Calculations on ordered ZnTe0.8S0.2 [Imm2, no. 44] with DFT-HSE06 yield a calculated lowest direct bandgap of 1.99 eV and a bandgap calculated with spin–orbit coupling (SOC) of 1.79 eV. With DFT-HSE06, we obtain for BaEr2O4 [Pnma] (remark: 4f levels left out) a calculated lowest direct bandgap of 4.81 eV and a bandgap calculated with spin–orbit coupling (SOC) of 4.79 eV. Calculations on La2O2(O2) [C2/m, no. 12] with DFT-r2SCAN yield a calculated lowest direct bandgap of 4.21 eV. With HSE06+D3, we obtain for ordered Hg0.75Zn0.25Te [P-43m, no. 215] a calculated lowest direct bandgap of 0.61 eV, a bandgap calculated with spin–orbit coupling (SOC) of 0.30 eV, a density ρ of 7.67 g/cm³ and an E_compound − E_competing phases of 6 meV per atom. Calculations on hafnium(IV) silicate [I41/amd, no. 141] with DFT-r2SCAN yield a calculated lowest direct bandgap of 6.36 eV. Calculations on Ruddlesden-Popper distrontium titanate with DFT-HSE06 yield a calculated lowest direct bandgap of 3.71 eV and a bandgap calculated with spin–orbit coupling (SOC) of 3.52 eV. In the lab, Sr2TiO4 (I4/mmm) shows a band gap of 3.52 eV (powder, 295 K, diffuse reflectance). With DFT-HSE06, we obtain for BiRhS [P213] a calculated lowest direct bandgap of 1.35 eV, a density ρ of 9.87 g/cm³ and an E_compound − E_competing phases of -62 meV per atom. Experimentally, it has a density of 9.88 g/cm³ (pyrite-type derivative, 298 K, X-ray density). Calculations on Ag2ZnSnTe4 [I-42m] with DFT-HSE06 yield a calculated lowest direct bandgap of 0.41 eV. Calculations on HoRhO3 [Pnma, no. 62] with DFT-HSE06 (remark: 4f levels left out) yield a calculated lowest direct bandgap of 2.70 eV. With DFT-HSE06, we obtain for zirconium(IV) molybdate [C2/m, no. 12] a calculated lowest direct bandgap of 4.39 eV. With DFT-HSE06, we obtain for Pb2Ti3O8 [C2/m] a calculated lowest direct bandgap of 3.10 eV. Calculations on Mg4VO5 [R-3m, no. 166] with DFT-HSE06 yield a calculated lowest direct bandgap of 3.44 eV.